PBEsol predicts that delafossite AgCrO2 (R-3m) has a net magnetization of 0.75 μ_B/atom. MACE-MPA-0 (machine-learned potential) gives AuInO2 (#156) a lowest optical-branch frequency at the BZ center (negative for an imaginary mode) of 37.32 cm-1. PBE predicts that YPb2TaO6 (#123) (pressurized to 4 GPa) has an a of 4.182 Å, a unit-cell parameter c of 8.357 Å, a density ρ of 8.863 g/cm^3, an average nearest-neighbor distance of 2.189 Å, a minimum distance from Ta to its nearest neighbors of 1.935 Å and a longest Ta–X distance (X = first-shell neighbor) of 2.091 Å. SevenNet-l3i5 (machine-learned potential) gives Zr2CO (#166) an E_f of -1.77 eV/atom. rev-vdW-DF2 predicts that La4Se3S (Pm-3m) (on the lattice of Lu4Se3S) has a DOS within ~0.2 eV of E_F of 0.374 states/eV per atom. PBE predicts that Hg2SSe (#115) has a mean atomic volume of 28.9 Å3/atom. PBE predicts that WSnO4 (#123) (under biaxial strain of -1.2% in the (110) plane) has a DOS within ~0.2 eV of E_F of 0.648 states/eV per atom and an average of the two in-plane principal stresses (tension taken as positive) of -6.552 GPa. GFN1-xTB (tight binding) gives GaB4N5 (R3m) a CBM effective mass of 2.86 m₀. LDA predicts that LiCrS2 (P-3m1) has a mean atomic volume of 14.7 Å3/atom. As measured, it has a volume of 15.57 Å³/atom (diffraction). SCAN predicts that Sn2Pb3Si3 (R3m) has a DOS within ~0.2 eV of E_F of 0.106 states/eV per atom. r²SCAN gives Nb2CAl (#194) (in the Nb2CSn lattice) an average nearest-neighbor distance of 2.407 Å and an average distance from the Al site to its 12 nearest neighbors of 3.100 Å. r2SCAN+SOC predicts that wurtzite cadmium(II) sulfide (#186) has a bulk modulus B_0 of 60 GPa. When CdS (P63mc) is measured, the bulk modulus is 60.7 GPa. PBEsol predicts that β′-CdAg has a mean atomic volume of 18.1 Å3/atom. Experiment gives CdAg (Pm-3m) a volume of 18.46 Å³/atom (diffraction). Stillinger-Weber (force field) predicts that a sheet of WS2 (+4.5% uniaxial strain along a shortest lattice vector, other dimensions held) has an energy difference ΔE with respect to the unstrained lattice of 21.32 meV per atom and a σ_2D (uniaxial, tensile positive) of 5.157 N/m. GFN1-xTB (tight binding) predicts that 3C-carborundum (under biaxial strain of +0.5% in the (111) plane) (remark: without LO-TO splitting) has a highest optical phonon frequency at Γ of 684 cm-1. In experiments on unstrained SiC (3C (zinc blende), F-43m), the highest zone-centre phonon is 797.5 cm⁻¹ (292 K, FTIR reflectance). PW91 gives Cu5Sn3 (#187) a DOS within ~0.2 eV of E_F of 0.300 states/eV per atom.